DFT results

Compound  Space group  Case  Theory  Result  expt.
NdEuON  P4/mmm  -  DFT-r2SCAN  heat of formation -2.31 eV/atom  -
K2TiS3  C2/c  -  r²SCAN+rVV10  heat of formation -1.60 eV/atom  -
V7Te  Im-3m  -  DFT-r2SCAN  crystal density 7.15 g/cm^3; ΔE vs. competing phases 139 meV atom⁻¹; cohesive energy (E_coh) 4.39 eV/atom; N(EF) 0.78 per eV per atom  -
BiInO4  P2/c  -  G0W0 from r²SCAN (with r²SCAN's spin-orbit coupling added)  smallest vertical gap minus band gap by single-shot GW including spin-orbit effects 0.00 eV  -
SiTe2  I-43m  -  DFT-r2SCAN  crystal density 1.80 g/cm^3; ΔE vs. competing phases 40 meV atom⁻¹; cohesive energy (E_coh) 3.13 eV/atom  SiTe2 (phase not stated): density 4.39 g/cm³
ScPt5Ge  P4/mmm  -  DFT-r2SCAN  K0 210 GPa  -
Pd4AsSe7  P21  -  DFT-r2SCAN  crystal density 6.97 g/cm^3; ΔE vs. competing phases 30 meV atom⁻¹; cohesive energy (E_coh) 3.39 eV/atom; N(EF) 0.22 per eV per atom  -
Hf2Zr4SiBr12  P-1  -  r²SCAN+rVV10  average volume per atom 27.0 Å³/atom  -
stannous tungstate  Pnna  -  DFT (LDA)  K0 94 GPa  bulk modulus 73.6 GPa (synchrotron powder XRD in a diamond-anvil cell)
In2Zr6P3Se6  P6_3/m  -  DFT-r2SCAN  net magnetization 0.00 μB/atom  -
Ca6RuPd2  P-62m  -  DFT-r2SCAN  average volume per atom 26.1 Å³/atom  -
Na2BaBi3TcO13  R3  -  DFT-HSE06  calculated band gap 2.12 eV  -
titanic chloride  P2_1/c  -  r²SCAN+U  calculated band gap 3.78 eV  -
La6Pt4Sn3  I4/mcm  -  DFT-r2SCAN  crystal density 9.01 g/cm^3; ΔE vs. competing phases 38 meV atom⁻¹; cohesive energy (E_coh) 5.42 eV/atom; N(EF) 0.80 per eV per atom  -
ThSn2S4  P2/c  -  HSE06+D3  average volume per atom 25.0 Å³/atom  -
BTe  R-3m  -  vdW-DF-cx  average volume per atom 20.4 Å³/atom  -
LiTlHgZnS4  I-4  -  G0W0 with spin-orbit coupling  calculated band gap 1.90 eV  -
PbTiO4  Pca2_1  -  r²SCAN+rVV10  heat of formation -2.20 eV/atom  -
RhPd2Au3Be4  Amm2  (0 0 1) facet  DFT-r2SCAN  H2 adsorption energy ΔE_ads in the molecular state from r2SCAN -0.73 eV  -
La2AlN3  C2/c  -  DFT-r2SCAN  K0 134 GPa  -
lanthanum monoxide  P-3m1  -  r²SCAN+rVV10  average volume per atom 18.5 Å³/atom  -
Sc4ZrN5  Cmmm  (1 0 0) facet  DFT-r2SCAN  surface energy 1.44 J m⁻²  -
radium nitrate  Pnma  -  r²SCAN+rVV10  crystal density 4.35 g/cm^3; ΔE vs. competing phases 30 meV atom⁻¹; cohesive energy (E_coh) 4.33 eV/atom  -
TiRh3Al2  Cmme  -  DFT-r2SCAN  K0 214 GPa  -
Bi2B3Br3  I4/mcm  (1 1 0) facet  r²SCAN+rVV10  surface energy 0.20 J m⁻²  -
Ba3MgGe2O8  P-3  -  DFT-r2SCAN  heat of formation -2.68 eV/atom  -
AcSn3  I4/mmm  (0 0 1) facet  DFT-r2SCAN  surface energy 0.51 J m⁻²  -
PbO  P4/n  -  HSE06+D3  average volume per atom 20.9 Å³/atom  PbO (P4/nmm): volume 19.63 Å³/atom (78 K, diffraction)
cadmium indium selenide  R-3m  (0001) facet  r²SCAN+rVV10  E_vac − E_VBM 5.32 eV  -
Zr4BN  Imma  (110) surface  DFT-r2SCAN  surface energy 1.72 J m⁻²  -
CaAlSnN3  R3m  -  the study of doping limits (r²SCAN, against HSE06's band edges)  upper limit of the Fermi level under n-type doping, measured down from the CBM 0.72 eV; p-type Fermi-level pinning energy above the valence-band maximum 1.39 eV; lower of the n-type and p-type doping limits 0.72 eV  -
In4Se5  Pbcm  -  r²SCAN+rVV10  average volume per atom 29.2 Å³/atom  -